Calculated properties

Crystal & Symmetry & System & Functional & Remark & Result & experiment \\
\hline
monoclinic NbTaO2S2 & Cm & (100) biaxial strain, ε = +1.6% & PBE+D3(BJ) & - & maximum distance from Ta to its first-shell neighbors 2.137 Å; relative change in the (100) interplanar spacing -0.764 % & - \\
orthorhombic HfGeO4 & Cmmm & - & hybrid DFT (HSE06) & - & computed band-gap energy 3.16 eV & - \\
monoclinic BiSbS3 & C2 & +3% (001) biaxial strain, out-of-plane dimension fixed & DFT-PBEsol & - & mean NN distance 2.557 Å; shortest Bi nearest-neighbour distance 2.626 Å; maximum distance from Bi to its first-shell neighbors 2.908 Å & - \\
double perovskite NbYBa2O6 & - & [111] axis strained uniaxially by +1.5% & mBJ & doubtful & average electron effective mass 0.88 mₑ & - \\
Mn7FeNi8 & Fmmm & -0.5% uniaxial strain along [100] & DFT-PBE & - & volume 12.3 Å³ per atom & - \\
orthorhombic ordered TlCl0.25Br0.75 & Cmmm & - & DFT-PBE & - & volume 32.2 Å³ per atom & - \\
rhombohedral HfMgSb2 & R-3m & - & r2SCAN+rVV10 & - & computed band-gap energy 0.00 eV & - \\
GeS & R3m & - & DFT-PBE & - & volume 21.0 Å³ per atom & GeS (Pnma): volume = 20.48 Å³/atom (diffraction) \\
trigonal Zn3CdMg2Te6 & P3m1 & - & HSE06@PBE & - & computed band-gap energy 1.85 eV & - \\
orthorhombic Ni2Pd3Co & Amm2 & (001) biaxial strain, ε = +3% & MACE-MPA-0 (machine-learned potential) & - & volume 13.9 Å³ per atom & - \\
trigonal MoZrSe3Te & P3m1 & (0001) biaxial strain, ε = -2.4% & r2SCAN+rVV10 & - & volume 23.3 Å³ per atom & - \\
orthorhombic Ta2O5 & Cmmm & (010) biaxial strain, ε = -1% & DFT (LDA) & - & unit-cell edge length a 3.783 Å; unit-cell edge length b 13.03 Å; cell length c 3.810 Å; mass per unit volume 7.813 g/cm^3; mean NN distance 1.919 Å; shortest Ta nearest-neighbour distance 1.896 Å & unstrained Ta2O5 (orthorhombic): density = 8.02 g/cm³ (theoretical density) \\
alpha-Co & P63/mmc & - & DFT (LDA) & doubtful & mean Fermi velocity ⟨v_F⟩ 3.225 10⁵ m/s & - \\
hexagonal AlBNSb & P-6m2 & - & PBE+D3(BJ) & - & ΔE_f 0.33 eV atom⁻¹ & - \\
In2Bi & P6/mmm & - & WC+SOC & - & mean Fermi velocity ⟨v_F⟩ 8.462 10⁵ m/s & - \\
Pd2GeSi & P21/m & - & PET-OMat-S (machine-learned potential) & - & lowest q = 0 optical phonon frequency ν_opt (minus sign if imaginary) 84.19 cm⁻¹ & - \\
orthorhombic Al3Pt2Nb & Pmc21 & lattice parameters set to NbPt2Si3 values & DFT (LDA) & - & mean NN distance 2.465 Å; first-shell ⟨d⟩ at the Al site 2.607 Å & - \\
rhombohedral Co3MnLi4O8 & R-3m & - & DFT-PBE & - & ΔE_f -1.59 eV atom⁻¹ & - \\
monoclinic HfSn2GeAs4 & Cm & - & HSE06@PBE & - & computed band-gap energy 0.72 eV & - \\
rhombohedral GeCr2SiTe6 & R3 & - & hybrid DFT (HSE06) & - & maximum spin magnetic moment on a single atom 3.489 μB & - \\
Al3PAs2 & P3m1 & - & r2SCAN+D3(BJ) & - & ΔE_f -0.64 eV atom⁻¹ & - \\
Hf2SSe3 & P-3m1 & P-3m1 order with 25% unlike pairs & HSE06@PBE & - & computed band-gap energy 1.02 eV & Hf2SSe3 (alloy, P-3m1): band gap = 1.35 eV (300 K, optical absorption edge) \\
monoclinic ZrCu & Cm & (010) biaxial strain, ε = +3% & MACE-MPA-0 (machine-learned potential) & - & volume 18.1 Å³ per atom & - \\
CLYC (YLiCs2Cl6) & - & - & DFT-PBEsol & - & unit-cell edge length a 10.36 Å; mass per unit volume 3.435 g/cm^3; mean NN distance 2.792 Å & a = 10.479 Å (elpasolite (cubic K2NaAlF6 type), powder X-ray diffraction), density = 3.31 g/cm³ \\